| compound | space group | system | measured | theory | remark | conduction-band effective mass [mₑ] |
|---|---|---|---|---|---|---|
| AlN | - | - | - | TPSS | - | 0.29 |
| Ruddlesden-Popper Cs2CdCl4 | - | - | - | vdW-DF2 | - | 0.50 |
| cubic Ga3BP4 | P-43m | - | - | DFT-PBEsol | - | 0.28 |
| orthorhombic B3PAsSb | Imm2 | - | - | PBEsol+D3(BJ) | - | 0.33 |
| TiSi3C4 | P-4m2 | +2% biaxial strain in the (001) plane, other dimensions held | - | DFT (r2SCAN) | doubtful | 0.39 |
| zinc blende SiC | - | -2% axial strain in the [110] direction | unstrained SiC (zincblende, F-43m): electron mass 0.31 m_e | rSCAN | - | 0.29 |
| AlAs | - | +1.6% isotropic strain within the (111) plane | unstrained AlAs (zincblende, F-43m): electron mass 0.35 m_e (300 K) | DFT (r2SCAN) | - | 0.32 |
| hexagonal BN | P-6m2 | - | - | GFN1-xTB (tight binding) | doubtful | 1.53 |
| zinc blende Si0.5Ge0.5 | - | -1% isotropic strain within the (001) plane | - | GLLB-SC | - | 0.27 |
| CdTe | - | +2.4% isotropic strain within the (001) plane | unstrained CdTe (F-43m): electron mass 0.11 m_e (density-of-states) | WC | - | 0.05 |
| cubic ordered AlSb0.75As0.25 | P-43m | - | - | revPBE+D3(BJ) | - | 0.18 |
| BaCu2Se2 | I4/mmm | - | - | DFT-PBE | - | 0.21 |
| Cu2ScGaO4 | R-3m | 1 + 1 superlattice | - | DFT (r2SCAN) | - | 0.49 |
| Zn4TeSe3 | P-43m | - | - | DFT (LDA) | - | 0.09 |
| RbKF2 | P4/mmm | - | - | DFT-PBE | - | 0.52 |
| tetragonal SrCa2NSb | P4/mmm | - | - | LAK | - | 0.19 |
| clausthalite (PbSe) | - | +2.25% (001) biaxial strain, out-of-plane dimension fixed | unstrained PbSe (Fm-3m): electron mass 0.07 m_e (300 K) | WC | doubtful: the gap is so narrow that the bands may be inverted | 0.11 |
| wurtzite ZnS | - | uniaxial strain ∥ [0001]: -3%, transverse dimensions constant | unstrained ZnS (P63mc): electron mass 0.28 m_e (experimental value quoted from Madelung's 1992 compilation) | vdW-DF | - | 0.18 |
| KCl | - | - | electron mass 0.9 m_e (polaron mass, approximate, cyclotron resonance) | r2SCAN+D3(BJ) | - | 0.45 |
| cubic K3AgCl4 | Pm-3m | - | - | DFT-PBEsol | - | 0.37 |
| trigonal InGaAlP3 | P3m1 | +2.4% axial strain in the [0001] direction | - | r2SCAN+D3(BJ) | doubtful | 0.14 |
| GaAl2P3 | I-4m2 | +1.6% uniaxial strain along [001] | - | DFT (LDA) | - | 0.33 |
| tetragonal Bi2O2Se | I4/mmm | +0.75% isotropic strain within the (001) plane | unstrained Bi2O2Se (body-centred tetragonal, I4/mmm): electron mass 0.14 m_e (single crystal, in the basal plane, 10 K, ARPES) | DFT-PBE | - | 0.16 |
| HfPtSi | F-43m | - | - | DFT-PBE | - | 1.07 |
| rhombohedral TlBiS2 | R-3m | - | - | revPBE | - | 0.15 |
| LiAsH6 | R-3 | - | - | DFT (r2SCAN) | - | 0.40 |
| cubic BAs | F-43m | +4.5% uniaxial strain along [111], other dimensions held | - | DFT (LDA) | - | 0.32 |
| 2H delafossite CuGaO2 | - | - | - | rSCAN | - | 0.48 |
| vacancy-ordered double perovskite Cs2SnCl6 | - | -1% isotropic strain within the (001) plane | - | DFT (r2SCAN) | - | 0.59 |
| tetragonal Na2HgSe2 | I4/mmm | - | - | DFT-PBEsol | - | 0.26 |
| trigonal ScInGaN3 | P3m1 | - | - | DFT-PBE | - | 0.38 |
| LiZnP | F-43m | at 12 GPa | - | DFT (r2SCAN) | - | 0.31 |